First-principles data

Q: What does HSE give for Bi2AsS2 (C2/m)?
A: The calculated band gap Eg is 0.6 eV.

Task: estimate the r²SCAN result for Pd6BeSb2 (P-62m).
Answer: density 10.47 g cm⁻³, energy relative to competing phases 7 meV atom⁻¹, crystal binding energy relative to isolated atoms 4.19 eV per atom and N(EF) 0.26 per eV per atom

Q: What does r²SCAN+rVV10 give for In31PdTe16Se32 (P1) (remark: the magnetic order is undecided)?
A: The net magnetization is 0.0 Bohr magnetons per atom.

Task: estimate the r²SCAN result for rock-salt CaO (Fm-3m).
Answer: r2SCAN electronic dielectric constant 3.52
Experiment gives CaO (Fm-3m) an electronic permittivity of 3.4 (from n squared).

Q: What does GGA-PBEsol give for a (131)-oriented surface of SrPdGa3 intermetallic (Cmcm)?
A: The workfunction is 3.8 eV.

Q: What does r²SCAN give for tetragonal yttrium oxyfluoride?
A: The mean atomic volume is 13 Å^3/atom.
When YOF (R-3m) is measured, the volume is 13.10 Å³/atom (diffraction).

Q: What does TASK give for potassium indium telluride (K3In2Te4) (P-1)?
A: The calculated TASK lowest direct band gap minus fundamental band gap is 0.03 eV.

Q: What does a fit to the RPA's screening (on r²SCAN's bands) give for CdIn2S4 (cadmium indium sulfide) (Fd-3m)?
A: The inverse screening length is 1.26 Å⁻¹.

Task: estimate the r²SCAN result for barium zinc selenide (Ba2ZnSe3) (Pnma).
Answer: shear modulus μ 23 GPa and Young modulus 57 GPa

Task: estimate the r²SCAN result for a (112)-oriented surface of Y3Al4 intermetallic (Immm).
Answer: surface energy γ 1.1 J m-2

Q: What does r²SCAN+rVV10 give for barium mercury sulfide (BaHgS2) (Pmc21)?
A: The shear modulus μ is 20 GPa and the Young modulus is 51 GPa.

Task: estimate the HSEsol result for magnesium mercury telluride (MgHgTe2) (R3m).
Answer: net magnetization 0.0 Bohr magnetons per atom